With r2SCAN+SOC, we obtain for Fr2WOCl5 (I4mm, No. 107) (at 4 GPa) a density of states within about 0.2 eV of the Fermi energy of 0.419 states/eV per atom.
With DFT-HSE06, we obtain for Nb2AlSiGe (Imm2, No. 44) (remark: without LO-TO splitting) a maximum zone-center phonon frequency (no LO-TO splitting) of 432 cm⁻¹.
Calculations on Sr2GeO4 (I4/mmm, No. 139) ((001)-plane biaxial strain: +1%) with DFT-PBEsol yield a strain-induced change in total energy of 1.596 meV atom⁻¹ and a direction-averaged in-plane stress σ_ip (positive for tension) of 2.178 GPa.
Calculations on ZnZrPbO5 (P-1, No. 2) with SevenNet-0 (machine-learned potential) yield a bulk modulus of 128 GPa.
With r2SCAN+D3(BJ), we obtain for CdZn2S3 (P31m, No. 157) a computed VBM–CBM gap of 2.23 eV.
With MS2, we obtain for NbIrLi (P-62m, No. 189) (remark: doubtful) a density of states within about 0.2 eV of the Fermi energy of 0.768 states/eV per atom.
Calculations on Cs2CdCl3I (I4mm, No. 107) with DFT-PBEsol yield an atomic volume of 35.7 A^3/atom.
Calculations on Sb2S2Se (R-3m, No. 166) (-2.25% biaxial strain parallel to (0001), zero out-of-plane strain) with HSE06+D3 yield a computed minimum direct band gap of 0.924 eV and a direction-averaged in-plane stress σ_ip (positive for tension) of -3.049 GPa. In experiments on Sb2S2Se (alloy, Pnma), the band gap is 1.42 eV (film, optical transmission).
Calculations on Sr3OSe2 (P-3m1, No. 164) with SevenNet-l3i5 (machine-learned potential) yield an atomic volume of 26.2 A^3/atom.
With DFT-PBEsol, we obtain for L12 TaRh3 (Pm-3m, No. 221) (ε_[001] = +2.4%, uniaxial) (remark: without LO-TO splitting) a maximum zone-center phonon frequency (no LO-TO splitting) of 226 cm⁻¹.
With rVV10, we obtain for CdGeI4 (P2/m) an atomic volume of 36.7 A^3/atom.
Calculations on SrIrCuZn (R3m) with PBEsol+SOC yield a density of states within about 0.2 eV of the Fermi energy of 0.446 states/eV per atom and a ⟨v_F⟩ of 4.467 10⁵ m/s.
With DFT (LDA), we obtain for Hf3MoZr2C2N4 (Amm2, No. 38) a computed VBM–CBM gap of 0.00 eV.
With DFT-HSE06, we obtain for Pd5SnSi (P4/mmm, No. 123) an atomic volume of 15.6 A^3/atom.
With r2SCAN+rVV10, we obtain for Y2O2IBr (C2/m, No. 12) a hole eff. mass (directional harmonic avg.) of 0.793 m₀ and an enthalpy of mixing ΔH_mix from the R-3m end members YOBr and YOI of -3.115 meV atom⁻¹.
With PBE0, we obtain for Sc3In2Al2N7 (R-3m, No. 166) ((0001)-plane biaxial strain: +2%) an atomic volume of 11.1 A^3/atom.